DFT results

At the r²SCAN level, K$_4$Ga$_2$O$_3$(O$_2$)$_2$ in P$\bar{1}$ shows a D$_{calc}$ of 3.29 g/cm³, an E$_{hull}$ (compound itself excluded from the hull) of 144 meV/atom and an energy of cohesion of 3.74 eV/atom.

At the r²SCAN level, the (100) face of Sr$_2$TaN$_3$ in Cmc2$_1$ (remark: on (100), next to N and Sr) shows a r2SCAN activation energy for dissociation of adsorbed H$_2$ of 0.01 eV, an E$_{TS}$ for H$_2$ dissociation in r2SCAN of -0.11 eV and a H$_2$ dissociated-state energy with the fragments next to each other (r2SCAN meta-GGA) of -0.61 eV.

At the r²SCAN level, Ti$_3$Fe$_9$Al$_4$ in P4/mmm shows a rigidity modulus of 44 GPa and a Young's modulus (Y) of 118 GPa.

As measured, Ni2Ge (Pnma) has a formation enthalpy of -111 kJ/mol. At the r²SCAN level, Ni$_2$Ge in P2$_1$/m shows a heat of formation of -0.2 eV/atom.

According to r²SCAN, Ag$_3$In$_4$O$_8$ in R$\bar{3}$m (remark: the magnetic order is undecided) has a highest magnetic moment on any atom of 0.12 μB, a net magnetization of 0.04 T, a magnitude of the spin polarization at the Fermi level of 38 % and an energetic preference for ferromagnetism over the lowest-lying alternative ordering of 2 meV per magnetic atom.

According to r²SCAN, KWO$_3$ in P6$_3$/mmc has a heat of formation of -2.3 eV/atom.

At the r2SCAN+rVV10 level, the (011) face of CsCdZn$_3$Ga$_3$Al$_2$Te$_3$Se$_9$ in P1 shows a surface energy of 0.5 J/m2.

At the r2SCAN+rVV10 level, In$_3$AsSe$_2$ in P3m1 shows a mean atomic volume of 29 Å³ per atom.

According to HSE06, MoHg7P12N in P63 has a computed energy gap of 0.2 eV.

At the r²SCAN level, W2Pt2C in P63/mmc shows a D$_{calc}$ of 18.92 g/cm³, an E$_{hull}$ (compound itself excluded from the hull) of 86 meV/atom, an energy of cohesion of 7.18 eV/atom and an electronic density of states at the Fermi level N(E$_F$) of 0.56 per eV per atom.

At the r²SCAN level, the (113) face of TaNb in Cmmm shows a work function of 3.9 eV.

At the r²SCAN level, Rb$_3$TlCu$_2$Nb$_2$O$_2$Te$_6$ in P2$_1$ shows a heat of formation of -1.1 eV/atom.

According to PBEsol, the (130) face of CaHf$_4$N$_6$ in Cmcm has a surface energy of 1.5 J/m2.

According to PBEsol, Sc3Cu2ZnN in Fd-3m has a mean atomic volume of 14 Å³ per atom.

According to DD-r2SCANH with spin-orbit coupling, β-AgAlO$_2$ has an excess of the smallest direct bandgap over the fundamental bandgap at the DD-r2SCANH level of 0.20 eV.

At the r2SCAN+rVV10 level, Bi$_7$Se$_{11}$ in P3m1 shows a D$_{calc}$ of 7.42 g/cm³, an E$_{hull}$ (compound itself excluded from the hull) of 39 meV/atom, an energy of cohesion of 3.03 eV/atom and an electronic density of states at the Fermi level N(E$_F$) of 0.23 per eV per atom.

At the r2SCAN+rVV10 level, SrCa(O$_2$)$_2$ in I4$_1$/amd shows a mean atomic volume of 13 Å³ per atom.

At the the study of a defect (r2SCAN+rVV10, against HSE06's band edges) level, interstitial H in GaAl$_2$P$_3$ in Cmc2$_1$ shows a defect formation energy at mid-gap under the most favorable growth conditions of 2.06 eV.

According to r²SCAN, Rh$_3$BO$_6$ in Pnma has a D$_{calc}$ of 7.05 g/cm³, an E$_{hull}$ (compound itself excluded from the hull) of 43 meV/atom and an energy of cohesion of 5.24 eV/atom.

At the r²SCAN level, Na$_3$Ga$_3$As$_4$O$_{12}$ in F$\bar{4}$3c shows a D$_{calc}$ of 3.42 g/cm³, an E$_{hull}$ (compound itself excluded from the hull) of 76 meV/atom and an energy of cohesion of 4.28 eV/atom.

According to HSE06, CsTaO$_3$ in C2/m has a computed smallest direct gap of 5.19 eV.

At the r2SCAN+rVV10 level, Hg$_6$GeS$_8$ in P$\bar{4}$2m shows a magnetic moment per atom of 0.0 μB per atom.

Experiment gives BiSb3Te6 (alloy, R-3m) a band gap of 0.17 eV (FTIR absorption edge). At the HSE06 level, BiSb$_3$Te$_6$ in R3m shows a computed energy gap of 0.5 eV.

At the r²SCAN level, Ta$_5$Nb$_3$C$_4$ in P3m1 shows a rigidity modulus of 138 GPa and a Young's modulus (Y) of 352 GPa.

At the r²SCAN level, the (111) face of PbLa$_2$S$_4$ in Fd$\bar{3}$m shows a r2SCAN molecular adsorption energy of H$_2$ of -0.14 eV.

At the r²SCAN level, LiZn$_4$AuSi$_4$F$_{30}$ in P$\bar{1}$ shows a heat of formation of -2.8 eV/atom.

According to r²SCAN, Hf$_{12}$N$_{13}$ in P31m has a rigidity modulus of 173 GPa and a Young's modulus (Y) of 422 GPa.

According to r²SCAN, Sc$_3$Hf$_4$Co$_6$ in P4/m has a highest magnetic moment on any atom of 1.39 μB, a net magnetization of 0.24 T, a magnitude of the spin polarization at the Fermi level of 52 % and an energetic preference for ferromagnetism over the lowest-lying alternative ordering of 49 meV per magnetic atom.

At the r²SCAN level, Ir$_3$AuSn$_4$ in P2$_1$/c shows a mean atomic volume of 20 Å³ per atom.

According to r²SCAN, Fe$_2$CoGe in Cmcm (remark: 57% if the elements aren't told apart) has a Wulff area ratio A$_{hkl}$/A$_{total}$ for the dominant form of 38 %.

Experiment gives GeS (Pnma) a cohesive energy of 715 kJ/mol (heats of formation). Experiment gives GeS (amorphous) a density of 3.31 g/cm³ (freshly precipitated powder). At the r2SCAN+rVV10 level, GeS in P2$_1$/c shows a D$_{calc}$ of 4.03 g/cm³ and an energy of cohesion of 3.83 eV/atom.

According to r²SCAN, NbOsSb in Pnma has a bulk modulus of 168 GPa.